formula & space group & case & method & remark & result & experimental value \\
\hline
Ta3RhCo8 & P2/m & Sc substituting for Ta (next to 12 Co), 1 in 6 & HSE06 & - & density of states within about 0.4 eV of the Fermi level 0.294 states/eV per atom & - \\
MnFe2Ni2 & R-3m, rhombohedral & - & r2SCAN+rVV10 & - & density of states within about 0.4 eV of the Fermi level 0.744 states/eV per atom; spin polarisation near the Fermi level -59.99 %; largest spin moment on one atom 3.638 μB & - \\
V5B2P & I4/mcm & neutral H interstitial, 32-atom cell, from the pure elements & MACE-MPA-0 (machine-learned potential) & - & formation energy -0.44 eV & - \\
Ta2V3Ni & R-3m, rhombohedral & neutral vacant Ni site (Va_Ni), 24-atom supercell & LDA & - & density of states within about 0.4 eV of the Fermi level 1.231 states/eV per atom & - \\
Rh2Sb(100) surface & Pnma, orthorhombic & 5.7 Å thin film & r²SCAN & - & surface energy 0.89 J/m² & - \\
La2Sc2BiSb & I4mm, tetragonal & - & PBEsol & - & elastic constant C33 120.9 GPa; elastic constant C44 23.74 GPa; Poisson's ratio (Hill average) 0.295; longitudinal speed of sound in a polycrystal 3.950 km/s; transverse speed of sound in a polycrystal 2.130 km/s; elastic Debye temperature 232.3 K & - \\
BeAg2SnS4(100) surface & I-4, tetragonal & 14.1 Å thin film & HSE06 & - & surface energy 0.71 J/m² & - \\
KPb2C2O6F & P63/mmc, hexagonal & - & HSE06+D3 & - & calculated band gap 4.46 eV & band gap 3.9 eV (UV-vis absorption edge) \\
rhombohedral Al4C3 & R-3m & Cr substituting for Al (4-fold site), 1 in 36 & HSE06 & - & calculated widest gap near the Fermi level 1.021 eV; calculated gap between filled and empty levels 1.021 eV; net spin moment of the cell 3 μB; largest spin moment on one atom 2.420 μB & undoped Al4C3 (R-3m): band gap 3.0 eV (approximate value) \\
Pt2Ni5 & I4/mmm, tetragonal & - & PBEsol & - & bulk modulus 240 GPa & - \\
Zr4CSb2As & - & (11-20) film, about 7 Å thick, with P for the outermost Sb & HSE03 & - & work function 3.76 eV & - \\
BaNiAuP(100) surface & P4/nmm, tetragonal & 7.7 Å thin film & optB86b-vdW & - & calculated band gap 0.00 eV & - \\
HfZr2 & P-62m & Nb substituting for Zr (next to 6 Hf and 6 Zr), 1 in 24 & PBEsol & - & density of states within about 0.4 eV of the Fermi level 1.144 states/eV per atom & - \\
Ba2Sc2CuAgSe6 & Pm, monoclinic & - & SCAN+rVV10 & doubtful: it includes the strain energy of another functional's geometry & energy of mixing from BaScCuSe3 and BaScAgSe3 in the P21/m structure 8.518 meV/atom & - \\
TiTaMoRh(110) surface & F-43m, cubic & 6.6 Å thin film & PBEsol & - & work function 4.64 eV & - \\
lanthanum diiodide & Cm, monoclinic & neutral vacant I site (VI) (site 1 of 2), 36-atom supercell & HSE06+D3(BJ) & - & density of states within about 0.4 eV of the Fermi level 0.743 states/eV per atom & - \\
CaPd4Ge2(001) surface & P42/mnm, tetragonal & 5.8 Å thin film & PBEsol & - & work function 4.15 eV & - \\
MgV2O4 & I41/amd & Zn substituting for V, 1 in 8 & PBEsol+DMFT & - & largest lasting moment of a d shell in the paramagnet 1.808 μB; largest instantaneous moment of a d shell 2.087 μB & - \\
Sc8PdCu2 & C2/m, monoclinic & Ag dopant on a Cu site (AgCu), 25% Ag-doped & HSE06 & - & density of states within about 0.4 eV of the Fermi level 0.584 states/eV per atom & - \\
Sc4C3 & I-43d, cubic & Ag dopant on a Sc site (AgSc), 1 in every 16 substituted & LMBJ & - & calculated widest gap near the Fermi level 0.812 eV; calculated gap between filled and empty levels 0.000 eV & - \\
Ti5Ru(10-10) surface & P63/mmc, hexagonal & 9.4 Å thin film & PBEsol & - & density of states within about 0.2 eV of the Fermi level 1.335 states/eV per atom & - \\
Sb2S2Te & R-3m, rhombohedral & - & rMS-RPBEl & - & electron effective mass 0.16 electron masses & - \\
Pb4MgSe4S & I4, tetragonal & - & r²SCAN & - & formation energy -0.82 eV per atom & - \\
Fe2PtNi & I-4m2, tetragonal & - & PBEsol & - & volume 12.2 Å³ per atom & - \\